According to r2SCAN meta-GGA, ordered Ge1.5Si1.5N4 in Pm, No. 6 (-1.6% equibiaxial strain in (001)) (remark: doubtful) has a strain energy of 8.155 meV atom⁻¹.

At the MACE-MPA-0 (machine-learned potential) level, Mg2CdZn3O6 in P3m1 shows a lowest optical phonon frequency at Γ (imaginary shown as negative) of 40.42 cm^-1.

At the PBE0@PBE level, a sheet of WMoS4 (-0.5% biaxial strain in its plane) shows an E_vac − E_CBM of 3.38 eV.

At the PBE+D4 level, an isolated sheet of ZnCaCl4 (strained +0.75% along both in-plane axes) shows an ionization potential (IP) of 8.08 eV.

At the LCBOP (force field) level, diamond (C) (uniaxial [001] strain of -3%, laterally clamped) shows a strain energy of 17.57 meV atom⁻¹ and a stress along the uniaxial loading direction (positive for tension) of -33.45 GPa.

At the vdW-DF-cx+U level, ordered Mg0.5Zn0.5O in Cmmm, No. 65 shows a volume of 12.1 A^3/atom.

According to PBE+D3(BJ), GeOS in P4/nmm, No. 129 has a ΔE_f of -0.42 eV/atom.

According to ADP (force field), Nb3Zr in Cmmm, No. 65 (-1.2% equibiaxial strain in (001)) (remark: doubtful: it relaxed to a cell whose proportions differ from the given one's by over 8%) has a strain energy of 3.607 meV atom⁻¹ and a ⟨σ_∥⟩ (tension positive) of -2.525 GPa.

At the revPBE level, NbP in I41md, No. 109 shows a ΔE_f of -1.00 eV/atom.

At the HSE06 hybrid DFT level, an isolated sheet of ordered ZrPCl0.5Br0.5 (strained +1% along both in-plane axes) (remark: doubtful: the step to a band edge, which was taken from another method's bands, may not hold here) shows a computed E_g (direct) of 1.552 eV.

According to MACE-MPA-0 (machine-learned potential), InTi in Pm-3m, No. 221 has a volume of 19.5 A^3/atom.

According to PBE+D3(BJ), CdCl2-type NiCl2 in R-3m (-3% biaxial strain in the (0001) plane, other dimensions held) (remark: doubtful) has an electron band mass of 1.48 m₀.

According to DFT (PBE), beta-Mg3As2 in P-3m1 has a volume of 21.6 A^3/atom. Measurements on Mg3As2 (Pn-3m) find a volume of 22.70 Å³/atom (diffraction).

At the GFN1-xTB (tight binding) level, AlB5As6 in Pm, No. 6 (+3% equibiaxial strain in (100)) shows a computed bandgap of 0.41 eV.

According to DFT-LDA, HfGeO4 in Cmmm, No. 65 (+3% equibiaxial strain in (001)) (remark: without LO-TO splitting) has a highest optical phonon frequency at Γ of 763 cm^-1.

At the PBE+D3(BJ) level, SnCdO2 in P4mm, No. 99 (pressure: 1 GPa) shows a lattice parameter a of 3.917 Å, a cell length c of 4.255 Å, a density of 6.693 g/cm^3, an average nearest-neighbor distance ⟨d_NN⟩ of 2.200 Å, a shortest O–neighbor distance in the first coordination shell of 2.190 Å and a longest O bond length in the first coordination shell of 2.231 Å.